Computed values

Task: estimate the LAK result for Ge4Sn (C2/m).
Answer: calculated minimum direct energy gap 0.168 eV

Q: What does mBJ give for Al2BP2As (P3m1) (+1% biaxial strain parallel to (0001), zero out-of-plane strain)?
A: The calculated bandgap is 1.78 eV.

Q: What does PET-OMat-S (machine-learned potential) give for Mg2HgZn2Te5 (R3m) (remark: without LO-TO splitting)?
A: The top zone-centre optical mode is 275 cm⁻¹.

Task: estimate the AM05 result for Sr2Au2SSeF2 (P4mm).
Answer: electron effective mass m* 0.20 mₑ

Q: What does PBEsol give for AgGaTe2 (I-42d) (-1.5% biaxial strain in the (110) plane)?
A: The strain energy E_s is 3.423 meV/atom and the mean biaxial stress (tension positive) is -1.228 GPa.

Q: What does LDA give for BaSrZnN2 (I4mm)?
A: The enthalpy of formation is -0.90 eV atom⁻¹.

Task: estimate the r2SCAN+D3(BJ) result for ZrTi2SnS8 (P2/m) (+1.5% biaxial strain parallel to (001), zero out-of-plane strain).
Answer: nearest-neighbor distance averaged over all atoms 2.503 Å, shortest center-to-vertex distance in the Zr coordination polyhedron 2.545 Å and first-shell Zr bond distance (max.) 2.590 Å

Q: What does r2SCAN give for ScSb2Se2S2Br (C2/m)?
A: The mean electronic dielectric constant ε_∞ is 8.548 and the direction-averaged n(0) is 2.924.

Task: estimate the BEEF-vdW result for Rb2AuCuSe2 (C2/m).
Answer: calculated minimum direct energy gap 1.557 eV

Q: What does HSE03 give for BaGeAs (P-6m2)?
A: The cell volume per atom is 29.2 Å3/atom.

Task: estimate the GFN1-xTB (tight binding) result for cubic diamond (carbon) (under uniaxial strain of -1.5% in the [110] direction).
Answer: strain energy E_s 4.808 meV/atom and uniaxial normal stress (compression negative) -18.64 GPa

Task: estimate the HSE06 result for TaVO5 (P-1).
Answer: max. Γ phonon freq. (computed cell) 1004 cm⁻¹ and E_mix (ref. Ta2O5 and V2O5, both C2/c) 22.76 meV/atom

Q: What does HISS give for scrutinyite-type tin dioxide?
A: The calculated bandgap is 4.65 eV.
In the lab, SnO2 (Pbcn) shows a band gap of 3.74 eV (film, optical transmission).

Task: estimate the HSE06 result for HfTaSi (Ima2) (remark: without LO-TO splitting).
Answer: top zone-centre optical mode 394 cm⁻¹

Task: estimate the HSE06 result for BaLaAuS3 (Cmcm) (in the BaLaAgS3 lattice).
Answer: nearest-neighbor distance averaged over all atoms 2.693 Å and average distance from the Au site to its 4 nearest neighbors 2.554 Å

Task: estimate the optB88-vdW result for alpha-germanium telluride (R3m).
Answer: cell volume per atom 29.9 Å3/atom
Experimentally, GeTe (Fm-3m) has a volume of 27.27 Å³/atom (diffraction).

Task: estimate the GLLB-SC result for AlGa3N4 (Pm-3m).
Answer: calculated bandgap 2.21 eV
Experiment gives Al0.25Ga0.75N (alloy, amorphous) an optical gap of 4.1 eV (film, from transmission cutoff near 300 nm, UV-visible transmission).

Task: estimate the HSE06 result for HfCuZn (Immm).
Answer: calculated bandgap 0.00 eV

Q: What does MACE-MPA-0 (machine-learned potential) give for CsFeF6 (R-3m) (remark: doubtful: it relaxed to a cell whose proportions differ from the given one's by over 8%; without LO-TO splitting)?
A: The top zone-centre optical mode is 518 cm⁻¹.

Task: estimate the PBEsol+D3(BJ) result for Al4As3Bi (P-43m) (in the Ga4As3Bi lattice).
Answer: calculated bandgap 0.28 eV

Task: estimate the rVV10 result for 4Hb-tantalum disulfide ((11-20) in-plane biaxial strain of -0.75%).
Answer: cell volume per atom 19.5 Å3/atom
When unstrained TaS2 (Fmm2) is measured, the volume is 35.06 Å³/atom (diffraction).

Task: estimate the HSE06 result for rock-salt magnesium selenide.
Answer: calculated bandgap 2.65 eV
In the lab, MgSe (zinc blende, F-43m) shows a band gap of 4.05 eV (300 K).

Task: estimate the PBEsol result for FeBe3 (P4/mmm) (+1.6% strain along the [110] axis, no transverse cell relaxation) (remark: not the ground state).
Answer: magnetization M 0.00 μ_B/atom

Task: estimate the PBEsol result for Ca2AlGaSb2O10 (C2).
Answer: enthalpy of formation -2.29 eV atom⁻¹